Calculated properties

| Crystal | Space group | Case | measured | Functional | Remark | Calculated minimum direct band gap [eV] |
|---|---|---|---|---|---|---|
| 6H-ZnS | P63mc | - | band gap 3.84 eV (6H) | PBE0@PBE | - | 3.943 |
| Cd4 Hg2 S1 Se5 | #156 | ε_[0001] = +1%, uniaxial | - | HSE06+D3(BJ) | - | 0.766 |
| As2 Mg3 O8 | #14 | lattice parameters set to Mg₃P₂O₈ values | - | mBJ | - | 6.362 |
| ordered Hg₀.₅Zn₀.₅S | #156 | at 2 gigapascals | - | r2SCAN | - | 0.932 |
| ordered In₀.₅Ga₀.₅S | #187 | - | - | HSE06@PBE | - | 1.766 |
| C5 Si3 | #215 | under biaxial strain of -2.25% in the (001) plane, other dimensions fixed | - | HSE06@PBE | - | 2.149 |
| FeSi-type ruthenium monosilicide | #198 | ε_[111] = -3%, uniaxial | unstrained RuSi (P213): band gap 0.26 eV (electrical transport) | HSE06@PBE | doubtful: the step to a band edge, which was taken from another method's bands, may not hold here | 0.349 |
| Mo4Se5Te3 | Pm | -1.5% biaxial strain in the (001) plane | - | HSE06 | - | 1.288 |
| ordered Mg₀.₆Zn₀.₄O | #12 | ε_[001] = +1.5%, uniaxial | - | PBE | - | 2.740 |
| As1 Ga3 P2 | #115 | ε_[100] = +1.5%, uniaxial | - | PBE0@PBE | - | 2.594 |
| Hf2 Se6 Zr1 | #164 | under biaxial strain of +2.4% in the (0001) plane, other dimensions fixed | - | PBE+D3(BJ) | - | 0.893 |
| ordered Hf₀.₂₅Zr₀.₅Ti₀.₂₅O₂ | #121 | under biaxial strain of -1% in the (110) plane | - | HSE06 | - | 5.283 |